| compound | symmetry | system | expt. | theory | remark | result |
|---|---|---|---|---|---|---|
| Ta2WSiC4 | #156 | +0.8% (0001) biaxial strain | - | OFR2 | - | density of states N(E) averaged over approximately E_F ± 0.2 eV 0.497 states/eV per atom; energy relative to the unstrained structure 1.473 meV atom⁻¹; mean biaxial stress (tension positive) 2.416 GPa |
| Ti2ZrN3 | I4/mmm | - | - | SOGGA | - | density of states N(E) averaged over approximately E_F ± 0.2 eV 0.370 states/eV per atom |
| FeB-type HfSi | #62 | at a pressure of 7.5 GPa | - | r²SCAN | - | density of states N(E) averaged over approximately E_F ± 0.2 eV 0.198 states/eV per atom |
| WVTiC3 | #174 | - | - | AM05 | - | density of states N(E) averaged over approximately E_F ± 0.2 eV 1.029 states/eV per atom; maximum site-projected spin moment 0.000 μ_B |
| V5Mo3 | #123 | constrained to the Ta5Mo3 lattice | - | r2SCAN+SOC | - | density of states N(E) averaged over approximately E_F ± 0.2 eV 1.396 states/eV per atom |
| YbHgSn | #186 | ε_biax = +2% in the (0001) plane, all other strains zero | - | r2SCAN+SOC | doubtful | density of states N(E) averaged over approximately E_F ± 0.2 eV 3.338 states/eV per atom |
| AgGa3 | #123 | - | - | GGA-PBEsol | - | density of states N(E) averaged over approximately E_F ± 0.2 eV 0.334 states/eV per atom; Hill-averaged shear modulus G_H 11.38 GPa; Young's modulus (Voigt–Reuss–Hill average) 32.42 GPa; c11 92.97 GPa; c12 61.44 GPa; c13 57.59 GPa |
| MgAg2Sn | #123 | - | - | DFT-LDA | - | density of states N(E) averaged over approximately E_F ± 0.2 eV 0.292 states/eV per atom |
| delafossite PtCoO2 | - | - | - | GGA-PBEsol | - | density of states N(E) averaged over approximately E_F ± 0.2 eV 0.199 states/eV per atom; mean carrier speed at the Fermi energy 5.793 10⁵ m/s; Hill-averaged shear modulus G_H 109.2 GPa; Young's modulus (Voigt–Reuss–Hill average) 288.7 GPa; c11 384.6 GPa; c12 173.4 GPa |
| KSmSe2 | #166 | - | - | GGA-PBEsol | - | density of states N(E) averaged over approximately E_F ± 0.2 eV 2.286 states/eV per atom; mean carrier speed at the Fermi energy 0.519 10⁵ m/s; spin polarization near the Fermi level 99.98 %; maximum site-projected spin moment 5.310 μ_B |
| CuMnAs | #129 | -2% (001) biaxial strain | CuMnAs (tetragonal Cu2Sb type, P4/nmm): ordered moment 3.6 μB (film, for Mn, 300 K, neutron diffraction) | r²SCAN | not the ground state; doubtful: it relaxed to a cell whose proportions differ from the given one's by over 8% | density of states N(E) averaged over approximately E_F ± 0.2 eV 0.434 states/eV per atom; spin polarization near the Fermi level -27.45 %; maximum site-projected spin moment 4.129 μ_B; energy relative to the unstrained structure 4.588 meV atom⁻¹; mean biaxial stress (tension positive) -2.037 GPa |
| gamma′-TiCo3 | - | -0.75% (001) biaxial strain | - | r²SCAN | doubtful | density of states N(E) averaged over approximately E_F ± 0.2 eV 0.808 states/eV per atom; mean carrier speed at the Fermi energy 2.844 10⁵ m/s; spin polarization near the Fermi level -92.33 %; maximum site-projected spin moment 1.327 μ_B; energy relative to the unstrained structure 0.503 meV atom⁻¹; mean biaxial stress (tension positive) -0.974 GPa |
| NiB | #194 | - | - | HSE | - | density of states N(E) averaged over approximately E_F ± 0.2 eV 0.312 states/eV per atom; mean carrier speed at the Fermi energy 6.639 10⁵ m/s |
| BaZrCu | #129 | - | - | HSE | - | density of states N(E) averaged over approximately E_F ± 0.2 eV 0.990 states/eV per atom |
| Ba2Ni2In | #166 | at a pressure of 4 GPa | - | HSE | - | density of states N(E) averaged over approximately E_F ± 0.2 eV 0.857 states/eV per atom |
| HfPtCu4 | F-43m | - | - | r²SCAN | - | density of states N(E) averaged over approximately E_F ± 0.2 eV 0.412 states/eV per atom |
| KGeO3 | #99 | - | - | GGA-PBEsol | - | density of states N(E) averaged over approximately E_F ± 0.2 eV 1.010 states/eV per atom; direction-averaged ω_p 2.591 eV; in-plane Drude plasma frequency 3.160 eV; c-axis Drude plasma frequency 0.410 eV; direction-averaged ρλ 20.57 10⁻¹⁶ Ω m²; basal-plane ρλ 14.53 10⁻¹⁶ Ω m² |
| NaCl-type InTe | - | +2.4% (111) biaxial strain | - | HSE | doubtful: the k-mesh, or the interpolation on it, may be too coarse | density of states N(E) averaged over approximately E_F ± 0.2 eV 0.447 states/eV per atom; mean carrier speed at the Fermi energy 9.809 10⁵ m/s; mean biaxial stress (tension positive) 0.974 GPa |
| AgAl3 | #11 | - | - | r2SCAN+SOC | - | density of states N(E) averaged over approximately E_F ± 0.2 eV 0.330 states/eV per atom |
| HfAu6Ga | #123 | - | - | MS0 | - | density of states N(E) averaged over approximately E_F ± 0.2 eV 0.395 states/eV per atom |
| AlPdGa | #187 | - | - | r²SCAN | - | density of states N(E) averaged over approximately E_F ± 0.2 eV 0.322 states/eV per atom; mean carrier speed at the Fermi energy 7.206 10⁵ m/s; direction-averaged ω_p 5.896 eV; in-plane Drude plasma frequency 5.885 eV; c-axis Drude plasma frequency 5.919 eV; direction-averaged ρλ 12.03 10⁻¹⁶ Ω m² |
| Ti2GeO | #160 | - | - | HSE12 | - | density of states N(E) averaged over approximately E_F ± 0.2 eV 0.373 states/eV per atom; mean carrier speed at the Fermi energy 3.993 10⁵ m/s |
| Cu | Fm-3m | +3.6% shear strain between [001] and [110] | unstrained Cu (Fm-3m): plasma energy 8.88 eV (Drude fit to measured dielectric function) | vdW-DF2 | - | density of states N(E) averaged over approximately E_F ± 0.2 eV 0.295 states/eV per atom; mean carrier speed at the Fermi energy 11.59 10⁵ m/s; direction-averaged ω_p 9.031 eV; direction-averaged ρλ 7.079 10⁻¹⁶ Ω m²; energy relative to the unstrained structure 5.252 meV atom⁻¹; τ_shear 2.587 GPa |
| CuNiH3 | Pm-3m | - | - | DFT-LDA | - | density of states N(E) averaged over approximately E_F ± 0.2 eV 0.142 states/eV per atom |
| AuZn3 | Pm-3m | on the lattice of AuNi3 | - | HSE | - | density of states N(E) averaged over approximately E_F ± 0.2 eV 0.164 states/eV per atom; mean carrier speed at the Fermi energy 16.52 10⁵ m/s |
| 1T-MnSe2 | - | - | MnSe2 (cubic, Pa-3): ordered moment 5 μB (for Mn, 4.2 K) | BEEF-vdW | doubtful: it relaxed to a cell whose proportions differ from the given one's by over 8% | density of states N(E) averaged over approximately E_F ± 0.2 eV 0.385 states/eV per atom; mean carrier speed at the Fermi energy 2.371 10⁵ m/s; spin polarization near the Fermi level -6.99 %; maximum site-projected spin moment 3.095 μ_B |
| BaPtZn | #187 | - | - | HSEsol+SOC | - | density of states N(E) averaged over approximately E_F ± 0.2 eV 0.314 states/eV per atom; mean carrier speed at the Fermi energy 6.476 10⁵ m/s |
| TiP-type ZrAs | P63/mmc | at 10 GPa | - | optPBE-vdW | - | density of states N(E) averaged over approximately E_F ± 0.2 eV 0.300 states/eV per atom |
| SrCuZnGa | #160 | - | - | HSE | - | density of states N(E) averaged over approximately E_F ± 0.2 eV 0.511 states/eV per atom; mean carrier speed at the Fermi energy 5.482 10⁵ m/s |
| CoPt2 | #71 | - | - | HSE12s | - | density of states N(E) averaged over approximately E_F ± 0.2 eV 0.396 states/eV per atom; spin polarization near the Fermi level -24.26 %; maximum site-projected spin moment 2.622 μ_B |
| L12 Pt3In | #221 | +0.75% strain applied along the [111] axis | - | optB88-vdW | - | density of states N(E) averaged over approximately E_F ± 0.2 eV 0.816 states/eV per atom; mean carrier speed at the Fermi energy 3.728 10⁵ m/s; energy relative to the unstrained structure 0.627 meV atom⁻¹; axial stress under uniaxial loading (tensile positive) 1.515 GPa |
| ordered Sn0.25Ge0.375Si0.375 | #160 | - | - | r²SCAN | - | density of states N(E) averaged over approximately E_F ± 0.2 eV 0.017 states/eV per atom |